{"formula": "hexagonal MnZrS2", "sg": "P6_3/mmc, no. 194", "xc": "r2SCAN", "largest local moment [Bohr magnetons]": 4.16, "Js [T]": 0.00, "absolute value of the spin polarization at EF [%]": 0.0, "min(E_non-FM) − EFM [meV per magnetic atom]": -88.3}
{"formula": "tetragonal MnWO4", "sg": "I4_1md, no. 109", "measured": "MnWO4 (wolframite, monoclinic P2/c): ordered moment = 4.5 μB (for Mn, 9 K, neutron diffraction)", "xc": "PBEsol", "largest local moment [Bohr magnetons]": 3.55, "Js [T]": 0.00, "min(E_non-FM) − EFM [meV per magnetic atom]": -95}
{"formula": "trigonal Ti3FeCo2", "sg": "P-3m1, no. 164", "xc": "r2SCAN", "largest local moment [Bohr magnetons]": 1.46, "Js [T]": 0.27, "absolute value of the spin polarization at EF [%]": 63, "min(E_non-FM) − EFM [meV per magnetic atom]": 70}
{"formula": "monoclinic Cu2Co2SnS5", "sg": "C2, no. 5", "xc": "r2SCAN", "largest local moment [Bohr magnetons]": 2.16, "Js [T]": 0.00, "min(E_non-FM) − EFM [meV per magnetic atom]": -106}
{"formula": "tetragonal FeCoBeP", "sg": "P4/nmm, no. 129", "xc": "PBE", "largest local moment [Bohr magnetons]": 0.27, "Js [T]": 0.07, "absolute value of the spin polarization at EF [%]": 31, "min(E_non-FM) − EFM [meV per magnetic atom]": -0.2}
{"formula": "MnVO4", "sg": "C2/m", "xc": "r²SCAN+U+rVV10", "largest local moment [Bohr magnetons]": 3.28, "Js [T]": 0.00, "min(E_non-FM) − EFM [meV per magnetic atom]": -2}
{"formula": "monoclinic YCrAc2O6", "sg": "P2_1/c, no. 14", "xc": "r²SCAN+U", "largest local moment [Bohr magnetons]": 2.45, "Js [T]": 0.00, "min(E_non-FM) − EFM [meV per magnetic atom]": -3}
{"formula": "Mn3FeP4", "sg": "R3", "xc": "PBE", "largest local moment [Bohr magnetons]": 0.36, "Js [T]": 0.13, "absolute value of the spin polarization at EF [%]": 100, "min(E_non-FM) − EFM [meV per magnetic atom]": 3}
{"formula": "hexagonal Ti2CrB6", "sg": "P6/mmm, no. 191", "xc": "r2SCAN", "largest local moment [Bohr magnetons]": 2.02, "Js [T]": 0.31, "absolute value of the spin polarization at EF [%]": 55, "min(E_non-FM) − EFM [meV per magnetic atom]": 4}
{"formula": "tetragonal Rb2MnPdBr6", "sg": "P4/mbm, no. 127", "xc": "r²SCAN+U+rVV10", "largest local moment [Bohr magnetons]": 4.49, "Js [T]": 0.00, "min(E_non-FM) − EFM [meV per magnetic atom]": -53}
{"formula": "triclinic Li3Fe2O5", "sg": "P-1, no. 2", "xc": "r²SCAN+U", "remark": "the magnetic order is undecided", "largest local moment [Bohr magnetons]": 3.93, "Js [T]": 0.13, "min(E_non-FM) − EFM [meV per magnetic atom]": -34}
{"formula": "AgPdF6", "sg": "P-1", "xc": "r2SCAN", "largest local moment [Bohr magnetons]": 0.55, "Js [T]": 0.11, "min(E_non-FM) − EFM [meV per magnetic atom]": 2}
{"formula": "tetragonal Co2(AsO4)F", "sg": "I4_1/amd, no. 141", "xc": "r2SCAN", "largest local moment [Bohr magnetons]": 2.57, "Js [T]": 0.00, "min(E_non-FM) − EFM [meV per magnetic atom]": -16}
{"formula": "hexagonal U5Sb3Te", "sg": "P6_3/mcm, no. 193", "xc": "PBE", "largest local moment [Bohr magnetons]": 2.49, "Js [T]": 0.72, "absolute value of the spin polarization at EF [%]": 69, "min(E_non-FM) − EFM [meV per magnetic atom]": 36}
{"formula": "Gd2MoO4N", "sg": "C2/m", "xc": "PBE", "largest local moment [Bohr magnetons]": 6.80, "Js [T]": 0.00, "min(E_non-FM) − EFM [meV per magnetic atom]": -4}
{"formula": "tetragonal TbMn2Ge2", "sg": "I4/mmm, no. 139", "measured": "ordered moment = 8 μB (for Tb)", "xc": "PBE", "remark": "4f moments left out", "largest local moment [Bohr magnetons]": 2.13, "Js [T]": 0.00, "absolute value of the spin polarization at EF [%]": 0.0, "min(E_non-FM) − EFM [meV per magnetic atom]": -19}
{"formula": "LiCoFeF6", "sg": "P321", "xc": "r²SCAN+U", "largest local moment [Bohr magnetons]": 4.08, "Js [T]": 0.70, "min(E_non-FM) − EFM [meV per magnetic atom]": -16}
{"formula": "orthorhombic TiMn2Pt3Sb3", "sg": "Amm2, no. 38", "xc": "r2SCAN", "largest local moment [Bohr magnetons]": 4.27, "Js [T]": 0.00, "absolute value of the spin polarization at EF [%]": 0.0, "min(E_non-FM) − EFM [meV per magnetic atom]": -35}
{"formula": "triclinic LiNiFe2O4", "sg": "P1, no. 1", "xc": "r²SCAN+U", "largest local moment [Bohr magnetons]": 3.93, "Js [T]": 1.09, "min(E_non-FM) − EFM [meV per magnetic atom]": -72}
{"formula": "orthorhombic Pr2Cr2Si4C", "sg": "Cmmm, no. 65", "xc": "PBE", "remark": "4f moments left out", "largest local moment [Bohr magnetons]": 0.95, "Js [T]": 0.15, "absolute value of the spin polarization at EF [%]": 7, "min(E_non-FM) − EFM [meV per magnetic atom]": 1}
{"formula": "monoclinic U3Ni2P2", "sg": "C2/m, no. 12", "xc": "r2SCAN", "largest local moment [Bohr magnetons]": 2.28, "Js [T]": 0.61, "absolute value of the spin polarization at EF [%]": 61, "min(E_non-FM) − EFM [meV per magnetic atom]": 8}
{"formula": "YbCrO3", "sg": "Pnma", "measured": "ordered moment = 2.8 μB (for Cr, 4.2 K)", "xc": "r²SCAN+U", "largest local moment [Bohr magnetons]": 2.33, "Js [T]": 0.00, "min(E_non-FM) − EFM [meV per magnetic atom]": -33}
{"formula": "tetragonal KMn3O4", "sg": "I-4, no. 82", "xc": "HSE06", "largest local moment [Bohr magnetons]": 4.03, "Js [T]": 0.43, "min(E_non-FM) − EFM [meV per magnetic atom]": -97}
{"formula": "orthorhombic AgFe2OF5", "sg": "Imma, no. 74", "xc": "r²SCAN+U", "largest local moment [Bohr magnetons]": 4.06, "Js [T]": 0.00, "min(E_non-FM) − EFM [meV per magnetic atom]": -105}
{"formula": "MoO2F", "sg": "P4/mmm", "xc": "r²SCAN+rVV10", "largest local moment [Bohr magnetons]": 0.47, "Js [T]": 0.00, "absolute value of the spin polarization at EF [%]": 0.0, "min(E_non-FM) − EFM [meV per magnetic atom]": -11.6}
{"formula": "LiScCrSe3", "sg": "P6322", "xc": "r²SCAN+rVV10", "largest local moment [Bohr magnetons]": 3.61, "Js [T]": 0.39, "absolute value of the spin polarization at EF [%]": 74, "min(E_non-FM) − EFM [meV per magnetic atom]": 62}
{"formula": "monoclinic MnAsTe", "sg": "P2_1/c, no. 14", "xc": "r2SCAN", "largest local moment [Bohr magnetons]": 3.98, "Js [T]": 0.65, "absolute value of the spin polarization at EF [%]": 100, "min(E_non-FM) − EFM [meV per magnetic atom]": 20}
{"formula": "tetragonal VNi3", "sg": "I4/mmm, no. 139", "xc": "r2SCAN", "largest local moment [Bohr magnetons]": 0.45, "Js [T]": 0.00, "absolute value of the spin polarization at EF [%]": 0.0, "min(E_non-FM) − EFM [meV per magnetic atom]": -6}
{"formula": "orthorhombic MnSeO4", "sg": "Cmcm, no. 63", "measured": "ordered moment = 4.76 μB (α, NiSO4 type, for Mn, 5 K, neutron diffraction)", "xc": "r²SCAN+U", "largest local moment [Bohr magnetons]": 4.22, "Js [T]": 0.00, "min(E_non-FM) − EFM [meV per magnetic atom]": -11}
{"formula": "tetragonal U2CoSb4", "sg": "P-4m2, no. 115", "measured": "UCo0.5Sb2 (alloy, P4/nmm): saturation moment per atom = 0.3171 μB (1.9 K, spontaneous magnetization along the easy axis)", "xc": "r²SCAN+rVV10", "largest local moment [Bohr magnetons]": 2.27, "Js [T]": 0.00, "absolute value of the spin polarization at EF [%]": 0.0}
{"formula": "tetragonal CrAsO4", "sg": "P-42_1m, no. 113", "xc": "r²SCAN+U", "largest local moment [Bohr magnetons]": 2.38, "Js [T]": 0.00, "min(E_non-FM) − EFM [meV per magnetic atom]": -19.5}
{"formula": "orthorhombic LaTiO3", "sg": "Imma, no. 74", "measured": "LaTiO3 (orthorhombic, Pnma): ordered moment = 0.45 μB (for Ti, 10 K); LaTiO3 (phase not stated): saturation moment per atom = 0.0014 μB (4.2 K, weak ferromagnet)", "xc": "r2SCAN", "largest local moment [Bohr magnetons]": 0.62, "Js [T]": 0.19, "absolute value of the spin polarization at EF [%]": 97, "min(E_non-FM) − EFM [meV per magnetic atom]": 7}